Computed values

Within PET-OMat-S (machine-learned potential), AgAl intermetallic (P63/mmc, #194) is found to have an atomic volume of 16.9 Å3/atom. Measurements on AgAl (R-3m) find a volume of 17.18 Å³/atom (diffraction).
Within rev-vdW-DF2, tetragonal yttrium dicarbide is found to have an atomic volume of 13.7 Å3/atom. Experiment gives it a volume of 13.95 Å³/atom (diffraction).
Within PET-OMAD-S (machine-learned potential), Au3Bi2 intermetallic (P-3m1, #164) (remark: doubtful: it relaxed to a cell whose proportions differ from the given one's by over 8%) is found to have an atomic volume of 23.4 Å3/atom.
WReS2Se2 (P-6m2, #187) (pressurized to 2 GPa) was studied in SCAN, where its net spin moment equals 0.10 Bohr magnetons per atom.
1T-PtSe2 (P-3m1) (+3% biaxial strain in the (0001) plane) was studied in PBE+D3(BJ), where its relative change in the (0001) interplanar spacing equals -3.822 %.
Within DFT (PBEsol), B20 CoSi (P213) (remark: doubtful: it includes the strain energy of another functional's geometry) is found to have an E_form of -0.71 eV per atom. When it is measured, the formation enthalpy is -24 kcal/mol (FeSi type).
Within DFT (LDA), β-titanium(III) bromide (P63/mcm, #193) (remark: doubtful) is found to have a D(E) averaged from about 0.2 eV below to about 0.2 eV above E_F of 0.579 states/eV per atom and a spin polarisation near the Fermi level of 35.78 %.
Pt2Si3C3Sn2 (P3m1, #156) ((11-20) biaxial strain, ε = -2.4%) was studied in DFT (r2SCAN), where its calculated band-gap energy equals 0.00 eV.
Within DFT (r2SCAN), ε-HfH2 (I4/mmm) is found to have an atomic volume of 8.7 Å3/atom. In the lab, it shows a volume of 8.79 Å³/atom (diffraction).
Within rev-vdW-DF2, CdCl2-type NiI2 (R-3m) (remark: not the ground state) is found to have a density of 5.985 g/cm3, an average distance from each atom to its closest neighbor of 2.722 Å, a lattice parameter a of 3.919 Å, a c of 19.56 Å and a mean bond length between the I site and its 3 nearest neighbours of 2.722 Å. As measured, NiI2 (R-3m) has a density of 5.83 g/cm³ (hexagonal) and a = 3.922, c = 19.808 Å (rhombohedral R-3m layered, 300 K, hexagonal setting, neutron diffraction).
TiW (Cmmm) (+1% biaxial strain in the (001) plane) was studied in revPBE, where its D(E) averaged from about 0.2 eV below to about 0.2 eV above E_F equals 1.415 states/eV per atom, its Fermi velocity averaged over the Fermi surface equals 3.919 10⁵ m/s, its strain energy E_s equals 2.815 meV per atom and its ⟨σ_∥⟩ (tension positive) equals 2.869 GPa.
Within DFT (PBE), WTiO4 (Cmmm) (+3% shear strain between [010] and [100]) is found to have a D(E) averaged from about 0.2 eV below to about 0.2 eV above E_F of 0.639 states/eV per atom, a strain energy E_s of 1.326 meV per atom and a shear stress of 1.403 GPa.